compound, space group, system, measured, theory, result
La2IBr2, C2/m, -, -, r²SCAN+rVV10, volume 35.7 Å³ per atom
CsCrCl3, Pm-3m, -, -, r²SCAN+rVV10, density 3.86 g/cm³; cohesive energy 3.58 eV/atom; states at Fermi level 0.179 per eV per atom
CrNiKF6, P4/nmm, -, -, PBE, largest atomic moment 2.37 μB; magnetisation 0.46 T; lead of parallel spins over the best other order 5 meV per magnetic atom
Fe2CuLiSe4, Fmm2, -, -, a study of an altermagnet's splitting in HSE06 (with r²SCAN's k-mesh correction), mean altermagnetic splitting in HSE06 0.077 eV
AlMnLi2N4, Pc, -, -, r2SCAN, net magnetic moment 0.00 μB per atom
B7PO12, P1, -, -, PBE, volume 32.2 Å³ per atom
MoVCr2O8, Cm, -, -, "r²SCAN+U fit to orders, mean field", mean-field Curie temperature by the fit to orders 188 K
UOs2Be2, I4/mmm, -, -, r2SCAN, formation energy 0.02 eV per atom
BaN3Cl, P2_1/m, -, -, HSE06, calculated least direct gap 5.54 eV
VRuSrO5, C2/c, -, -, r2SCAN, calculated band gap 0.00 eV
NbKS2, P6_3/mmc, -, -, HSE06+D3, calculated band gap 1.47 eV
TiLiSbO5, P-1, -, -, r2SCAN, density 4.48 g/cm³; energy above competing phases 109 meV/atom; cohesive energy 5.17 eV/atom
YbOCl, Pmmn, -, -, "the Hubbard-I limit (on PBEsol, with multiplets scaled to measurement)", charge-transfer energy from the filled bands to the 4f shell 3.9 eV; valence of the lanthanide in the Hubbard-I limit 3
BaCdC2O6, P2_1/m, -, -, r2SCAN, volume 13.0 Å³ per atom
MoNbS2Br2, Imm2, ISPIN = 1, -, r²SCAN+rVV10, density 5.31 g/cm³; cohesive energy 4.72 eV/atom
AlIr3Ta2Li2, R3m, -, -, PBE, density 13.77 g/cm³; energy above competing phases 26 meV/atom; cohesive energy 6.17 eV/atom
CuBiOTe, P4/nmm, -, -, HSE06, calculated least direct gap 0.79 eV
AuLiF4, I4/mcm, -, -, r2SCAN, net magnetic moment 0.00 μB per atom
ScOCl, Pmmn, -, formation enthalpy -957.3 kJ/mol (298 K), HSE06+D3, formation energy -3.22 eV per atom
Ni2SiO4 spinel, -, "double counting: following, kelvin: 600", -, PBEsol+DMFT at 600 K, "magnetic ions' share of the states at the poorer edge of the gap by DMFT, taken as 0 if there is no gap or a wide band sets it 64 %"
Rb2O2, Immm, -, -, r²SCAN+rVV10, shear modulus 11 GPa; Young's modulus 29 GPa
MoFeO4Cl, P4/nmm, -, -, r2SCAN, largest atomic moment 3.81 μB; magnetisation 0.00 T; lead of parallel spins over the best other order -27 meV per magnetic atom
LiCrBO3, P-1, -, -, r²SCAN+U, volume 9.8 Å³ per atom
ReSiO4, I4_1md, transition: Néel, -, r²SCAN linear response, mean-field Néel temperature by linear response 608 K; Curie-Weiss temperature by linear response -668 K; magnon bandwidth by linear response 123 meV; magnon speed by linear response 41.0 km/s
MoLaN3, R3c, -, -, r²SCAN+D4, volume 13.0 Å³ per atom
Y3Co2Si3, Cmcm, no spin, -, r2SCAN, volume 18.1 Å³ per atom
spinel Fe2GeO4, -, -, volume 10.63 Å³/atom (diffraction), r²SCAN+U, volume 10.7 Å³ per atom
PbAuMg, F-43m, -, -, r2SCAN, calculated band gap 0.00 eV
MnAg2NaCl6, C2/m, -, -, r²SCAN+U+rVV10, volume 23.4 Å³ per atom
K2SbF5, Cmcm, -, -, r²SCAN+rVV10, density 3.77 g/cm³; energy above competing phases -47 meV/atom; cohesive energy 4.00 eV/atom
Cr2OCl2, Fddd, -, -, HSE06, formation energy -1.68 eV per atom
PdCo6Fe4Zr, P4/mmm, -, -, PBE, volume 12.5 Å³ per atom